Hf6WSi in Pm-3, no. 200 was studied in BEEF-vdW, where its average volume per atom equals 20.1 A^3/atom.

MnCo4Ni in P2/m, no. 10 was studied in SevenNet-0 (machine-learned potential), where its ΔH_f equals 0.04 eV atom⁻¹.

CeAsSb in P4/nmm, no. 129 was studied in DFT-r2SCAN, where its Hill-averaged shear modulus G_H equals 42.63 GPa, its Young's modulus (Voigt–Reuss–Hill average) equals 107.2 GPa, its elastic stiffness constant C11 equals 143.1 GPa, its elastic stiffness constant C12 equals 71.85 GPa, its elastic stiffness constant C13 equals 36.25 GPa and its elastic stiffness constant C33 equals 107.4 GPa.

Rb2Sc2As2S in I4/mmm, no. 139 was studied in DFT-r2SCAN, where its calculated density equals 3.599 g/cm³, its mean nearest-neighbor separation equals 2.809 Å, its lattice parameter a equals 4.828 Å, its unit-cell edge length c equals 17.53 Å and its mean As-site bond distance (CN = 4) equals 2.977 Å.

Within AK13, C6H4F8N2O6 in P-1, no. 2 is found to have a theoretical E_gap of 4.66 eV.

Within optB88-vdW, BaRhSi in P213, no. 198 is found to have a DOS within ~0.4 eV of E_F of 0.704 states/eV per atom.

Within HSE06+D3, GaAlS2 in P-6m2 is found to have a theoretical E_gap of 2.34 eV.

Within r²SCANh, Sr2CuGaO3S in P4/nmm, no. 129 (applied [001]–[110] shear of +5.4%) is found to have a theoretical minimum vertical band gap of 1.885 eV. Measurements on unstrained Sr2CuGaO3S (P4/nmm) find a band gap of 2.43 eV (powder, diffuse reflectance).

Within mBJ, HgSe in P3221 (+2.4% uniaxial strain along [1-100]) is found to have a conduction-band effective mass of 0.50 mₑ. When unstrained HgSe (zinc blende, F-43m) is measured, the electron mass is 0.03 m_e.

iron(III) iodide (FeI3) in P-31m, no. 162 was studied in rVV10, where its magnetic moment equals 0.25 Bohr magnetons per atom.

Within DFT-r2SCAN, Ba2HfGeO6 in P4/mmm, no. 123 is found to have a ΔH_f of -3.06 eV atom⁻¹.

Rh6NiCu in C2/m was studied in DFT-PBEsol (remark: without LO-TO splitting), where its maximum zone-center phonon frequency (no LO-TO splitting) equals 255 1/cm.